Calculations on vanadium on the Ti site (next to 8 Rh and 4 Ti) in Ti₃IrRh₂ [P4/mmm] (1/12 substitution) with DFT (r2SCAN) yield a lattice parameter a of 2.932 Å, a lattice constant c of 10.28 Å, an avg. dopant–NN distance (12 neighbors) of 2.797 Å and a lattice volume change on a per-atom basis of -0.205 %.
As measured, RhPdO2 (R-3m) has a = 3.021, c = 18.083 Å (powder X-ray diffraction). Calculations on RhPdO₂ [R3̄m] with DFT (r2SCAN) yield a lattice parameter a of 3.040 Å, a lattice constant c of 18.11 Å, a crystal density of 8.299 g/cc, a nearest-neighbor distance averaged over all atoms of 2.006 Å and a mean bond length at the Pd site for 2-fold coordination of 1.998 Å.
Calculations on Ta₈CuAuAlGa [P422] with DFT (r2SCAN) yield a lattice parameter a of 6.343 Å, a lattice constant c of 5.077 Å, a crystal density of 14.67 g/cc, a nearest-neighbor distance averaged over all atoms of 2.617 Å, a mean bond length at the Ga site for 10-fold coordination of 2.697 Å and a mean bond length at the Al site for 10-fold coordination of 2.664 Å.
Calculations on ZrSc₁₅Pt₈Zn₄ [R3m] with DFT (r2SCAN) yield a lattice parameter a of 9.236 Å and a lattice constant c of 22.44 Å.
As measured, SrHfO3 (Pnma) has a = 4.069 Å (perovskite, pseudocubic cell, on the paper's own axes). With hybrid DFT (HSE06), we obtain for SrHfO3 [Pnma] a lattice parameter a of 5.801 Å, a length of lattice vector b of 8.164 Å and a lattice constant c of 5.764 Å.
With DFT (r2SCAN), we obtain for a Zr_Sn center in chalcopyrite-type zinc tin phosphide (1/8 substitution) a lattice parameter a of 5.654 Å, a lattice constant c of 11.33 Å, an avg. dopant–NN distance (4 neighbors) of 2.527 Å and a lattice volume change on a per-atom basis of 0.313 %.
Experiment gives Na2NiCrF7 (Imma) a = 7.183, b = 10.224, c = 7.414 Å (diffraction, on the paper's own axes). Calculations on weberite-type Na₂NiCrF₇ with DFT-PBEsol yield a lattice parameter a of 7.140 Å, a length of lattice vector b of 10.19 Å, a lattice constant c of 7.394 Å, a crystal density of 3.577 g/cc, a nearest-neighbor distance averaged over all atoms of 1.994 Å and a mean bond length at the Ni site for 6-fold coordination of 1.969 Å.
Calculations on an Au_Sc center in CrB-type scandium monosilicide (1/14 substitution) with DFT (r2SCAN) yield a lattice parameter a of 3.990 Å, a length of lattice vector b of 9.901 Å, a lattice constant c of 3.648 Å, an avg. dopant–NN distance (7 neighbors) of 2.893 Å and a lattice volume change on a per-atom basis of -0.382 %.
With DFT (r2SCAN), we obtain for an In_Ru center in FeSi-type RuGe (1/16 substitution) a lattice parameter a of 4.887 Å, an avg. dopant–NN distance (13 neighbors) of 2.856 Å and a lattice volume change on a per-atom basis of 1.882 %.
With DFT-PBEsol, we obtain for a Pd_Ni center (next to 6 Pr and 3 Zn) in PrNiZn [P6̄2m] (x_Pd = 16.7%) a lattice parameter a of 6.789 Å, a lattice constant c of 3.994 Å, an avg. dopant–NN distance (9 neighbors) of 2.847 Å and a lattice volume change on a per-atom basis of 2.353 %.
With hybrid DFT (HSE06), we obtain for BeZnS₂ [Pna2₁] a lattice parameter a of 6.246 Å, a length of lattice vector b of 7.272 Å, a lattice constant c of 5.954 Å, a crystal density of 3.402 g/cc, a nearest-neighbor distance averaged over all atoms of 2.164 Å and a shortest nearest-neighbor distance of 2.102 Å.
With DFT (r2SCAN), we obtain for a Fe_V center in vanadium monoselenide [Cmcm] (1/16 substitution) a lattice parameter a of 3.830 Å, a length of lattice vector b of 6.388 Å, a lattice constant c of 6.024 Å, an avg. dopant–NN distance (6 neighbors) of 2.638 Å and a lattice volume change on a per-atom basis of -0.132 %.
With DFT (r2SCAN), we obtain for an As_P center (3-fold site) in WNiP [P31m] (1/9 substitution) a lattice parameter a of 5.815 Å, a lattice constant c of 3.786 Å, an avg. dopant–NN distance (3 neighbors) of 2.279 Å and a lattice volume change on a per-atom basis of 1.176 %.
With DFT (r2SCAN), we obtain for an Ir_Co center in WCo [P6₃/mmc] (1/18 substitution) a lattice parameter a of 4.815 Å, a lattice constant c of 7.763 Å, an avg. dopant–NN distance (12 neighbors) of 2.648 Å and a lattice volume change on a per-atom basis of 1.161 %.
Calculations on a Li_Mg center (site 1 of 3) in Mg₃Zr₂Ga₃ [Pmmm] (1/12 substitution) with DFT (r2SCAN) yield a lattice parameter a of 4.013 Å, a length of lattice vector b of 4.226 Å, a lattice constant c of 8.733 Å, an avg. dopant–NN distance (12 neighbors) of 2.963 Å and a lattice volume change on a per-atom basis of -0.519 %.
Calculations on Ti₃Co₂ [P4/mmm] with DFT-PBEsol yield a lattice parameter a of 2.944 Å and a lattice constant c of 15.47 Å.
When ScPtGe (Pnma) is measured, a = 6.589 Å (Guinier powder X-ray diffraction, on the paper's own axes). Calculations on ScPtGe [Pnma] with DFT (r2SCAN) yield a lattice parameter a of 6.633 Å, a length of lattice vector b of 4.220 Å and a lattice constant c of 7.441 Å.
With hybrid DFT (HSE06), we obtain for MgHg₂STeSe [P1] a lattice parameter a of 4.373 Å, a length of lattice vector b of 6.100 Å, a lattice constant c of 7.509 Å, a crystal density of 6.328 g/cc, a nearest-neighbor distance averaged over all atoms of 2.574 Å and a mean bond length at the Te site for 4-fold coordination of 2.804 Å.
With DFT (r2SCAN), we obtain for Zr₅AlPb₂ [I4/mcm] a lattice parameter a of 11.32 Å, a lattice constant c of 5.580 Å, a crystal density of 8.337 g/cc, a nearest-neighbor distance averaged over all atoms of 2.898 Å and a shortest nearest-neighbor distance of 2.790 Å.
Calculations on La₉In₃N₂ [P3̄m1] with DFT (r2SCAN) yield a lattice parameter a of 7.279 Å and a lattice constant c of 8.919 Å.
With DFT (r2SCAN), we obtain for Sn substituting for In in InAl5PAs5 [P3m1] (1 in 4) a lattice parameter a of 4.025 Å, a lattice constant c of 20.03 Å, an avg. dopant–NN distance (4 neighbors) of 2.635 Å and a lattice volume change on a per-atom basis of 0.340 %.
Calculations on Cd2Sn2SeS2Te [P4mm] with DFT (r2SCAN) yield a lattice parameter a of 4.127 Å, a lattice constant c of 12.02 Å, a crystal density of 5.943 g/cc, a nearest-neighbor distance averaged over all atoms of 2.740 Å, a mean bond length at the Se site for 6-fold coordination of 2.920 Å and a mean bond length at the S site for 6-fold coordination of 2.949 Å.
With DFT (r2SCAN), we obtain for a Ti_Zr center (next to 2 C and 4 N) in Hf₃Zr₃CN₃ [P1] (1/9 substitution) a lattice parameter a of 3.226 Å, a length of lattice vector b of 5.627 Å, an avg. dopant–NN distance (6 neighbors) of 2.309 Å and a lattice volume change on a per-atom basis of -1.234 %.
Calculations on a Eu_Sr center in Sr₂Ag₄ZnSn₃ [C222] (1/6 substitution) with DFT-PBEsol yield a lattice parameter a of 6.460 Å, a length of lattice vector b of 6.486 Å, a lattice constant c of 11.26 Å, an avg. dopant–NN distance (16 neighbors) of 3.551 Å and a lattice volume change on a per-atom basis of -0.676 %.